Within r2SCAN, Fe3Co2Si3 [No. 193] is found to have a mean atomic volume of 11.1 Å³/atom.
Within r2SCAN, Bi2GeMoO8 [No. 11] is found to have a bulk elastic modulus of 32 GPa.
ZnBe3Te4 [No. 186] was studied in r2SCAN, where its elastic shear modulus equals 37 GPa and its elastic modulus (E) equals 90 GPa.
CsRbC2O4 [No. 26] was studied in r²SCAN+rVV10, where its total magnetic moment per atom equals 0.00 μB/atom.
TiNi2Hg3 [No. 227] was studied in r2SCAN, where its mean atomic volume equals 16.5 Å³/atom.
Within r2SCAN, RbSc3Zr4B12O2 [No. 187] is found to have a bulk elastic modulus of 190 GPa.
Ta48CrSi15 [P1] was studied in r2SCAN (remark: the magnetic order is undecided), where its maximum local moment m_max equals 2.20 μ_B, its absolute value of the spin polarization at E_F equals 1 % and its energy of the lowest non-ferromagnetic order relative to the ferromagnetic state equals 1 meV per magnetic atom.
Ti5C3O2 [No. 12] was studied in r2SCAN, where its E_f equals -1.74 eV atom⁻¹.
Li3SrMnN3 [No. 148] was studied in r2SCAN, where its particle elongation (Gibbs–Wulff construction) equals 1, its flatness of the equilibrium crystal shape equals 1.76, its percentage of total facet area from the dominant form in the equilibrium morphology equals 36 %, its ⟨γ⟩_Wulff equals 0.92 J m⁻², its 5 nm particle formation energy equals -0.670 eV atom⁻¹ and its Wulff shape sphericity Ψ equals 0.89.
Within r2SCAN, the (001) face of Sr3MgSi2O8 [No. 15] is found to have a surface energy per unit area of 1.12 J m⁻².
Within r2SCAN, Na3Y4AgSe6S2 [No. 166] is found to have a bulk elastic modulus of 48 GPa.
NaGaTe2 [No. 15] was studied in r²SCAN+rVV10, where its E_f equals -0.68 eV atom⁻¹.
half-Heusler MgAuSn was studied in r2SCAN, where its mean atomic volume equals 22.2 Å³/atom. Measurements on MgAuSn (F-43m) find a volume of 21.95 Å³/atom (diffraction).
YCuH4 [No. 125] was studied in HSE06, where its calculated minimum direct band gap equals 1.63 eV and its calculated E_g (with SOC) equals 1.38 eV.
The (001) surface of BiMnSbS4 [Cmc21] was studied in r²SCAN+rVV10, where its surface energy per unit area equals 0.26 J m⁻².
Within r2SCAN, Mg2FeTi3N6 [No. 10] is found to have a mean atomic volume of 9.7 Å³/atom.